{"formula": "Zr6FeBi2", "sg": "P31m, no. 157", "case": "neutral missing zirconium atom (VZr) (14-fold site), periodic cell with 27 atoms", "xc": "r2SCAN meta-GGA", "density of electronic states g(E) within roughly 0.4 eV on either side of the Fermi level [states/eV per atom]": 0.845}
{"formula": "La3PtTe2", "case": "thin (100)-oriented layer, roughly 9 angstroms thick, using the ordered phase's crystallographic axes", "xc": "DFT (PBEsol)", "electron work function [eV]": 3.08}
{"formula": "Ti5NbCo6", "sg": "C2/m, no. 12", "case": "substitutional iron impurity at the cobalt site (FeCo) (next to 5 Co, 2 Nb and 6 Ti), 1 of 12 replaced", "xc": "BEEF-vdW", "remark": "doubtful: it includes the strain energy of another functional's geometry", "substitution energy [eV]": 0.21}
{"formula": "HfZrCS", "sg": "P-6m2, no. 187", "case": "substitutional phosphorus impurity at the sulfur site (PS) (next to 6 Hf), 1 of 8 replaced", "xc": "r²SCAN+D3(BJ)", "density of electronic states g(E) within roughly 0.4 eV on either side of the Fermi level [states/eV per atom]": 0.191}
{"formula": "Ti2IrCo2PtAl2", "sg": "P-4m2, no. 115", "case": "substitutional iron impurity at the cobalt site (FeCo) (site 2 of 2), 25% Fe-doped", "xc": "HISS", "density of electronic states g(E) within roughly 0.4 eV on either side of the Fermi level [states/eV per atom]": 0.217, "spin polarisation in the vicinity of the Fermi level [%]": 99.78, "total spin magnetic moment of the cell [μ_B]": 5, "maximum spin magnetic moment on a single atom [μ_B]": 1.767}
{"formula": "V4SiSb2", "sg": "C2/c, no. 15", "case": "substitutional germanium impurity at the silicon site (Ge_{Si}), 1 of 4 replaced", "xc": "r²SCAN+D3(BJ)+SOC", "density of electronic states g(E) within roughly 0.4 eV on either side of the Fermi level [states/eV per atom]": 0.784}
{"formula": "Li2RuBr6", "sg": "P-31m, no. 162", "case": "2D form, 2 ML", "xc": "r²SCAN+D3(BJ)", "ionization energy [eV]": 6.49}
{"formula": "Ir3Al4", "sg": "R-3m, no. 166", "xc": "HSE06 hybrid DFT", "density of electronic states g(E) within roughly 0.2 eV on either side of the Fermi level [states/eV per atom]": 0.366}
{"formula": "Nb5Te4", "sg": "I4/m", "case": "(110) surface, 7.3 Å film", "xc": "r2SCAN meta-GGA", "calculated E_gap [eV]": 0.00}
{"formula": "InGa3As2P2", "sg": "Pmm2, no. 25", "xc": "r²SCAN0", "calculated E_gap [eV]": 2.36}
{"formula": "In4AlP3Sb2", "sg": "I-4m2, no. 119", "case": "(100) surface, slab thickness = 8.6 Å", "xc": "AM05", "ionization energy [eV]": 4.54}
{"formula": "M-YTaO4", "sg": "C2/c", "xc": "MACE-MPA-0+D3(BJ) (machine-learned potential)", "polycrystalline shear modulus in the Voigt-Reuss-Hill approximation [GPa]": 73.30, "E_VRH [GPa]": 190.5, "VRH Poisson's ratio": 0.299, "longitudinal acoustic velocity (polycrystalline average) [km/s]": 5.864, "polycrystalline transverse sound velocity [km/s]": 3.139, "θD^el [K]": 450.7, "measured": "YTaO4 (P2/c): Young's modulus 182 GPa (film, nanoindentation)"}
{"formula": "Pd8AuSn2", "sg": "C2/m, no. 12", "xc": "PET-OMAD-S (machine-learned potential)", "lowest zone-center optical phonon frequency (negative if imaginary) [cm^-1]": 74.84}
{"formula": "Sc2HfCu", "case": "thin (110)-oriented layer, thickness: approx. 9 Å, indexing: ordered cell, substitution: Mn for outermost Cu", "xc": "HSE06 hybrid DFT", "electron work function [eV]": 3.49}
{"formula": "W2Mo5", "sg": "I4/mmm, no. 139", "xc": "DFT (PBEsol)", "elastic tensor component C44 [GPa]": 119.3, "VRH Poisson's ratio": 0.301, "longitudinal acoustic velocity (polycrystalline average) [km/s]": 6.016, "polycrystalline transverse sound velocity [km/s]": 3.213, "θD^el [K]": 429.1}
{"formula": "Mg2Si", "sg": "Pnma", "case": "Sn substituting for Mg (12-fold site), 1 in 16", "xc": "DFT-LDA", "remark": "doubtful: it includes the strain energy of another functional's geometry", "substitution energy [eV]": 0.67}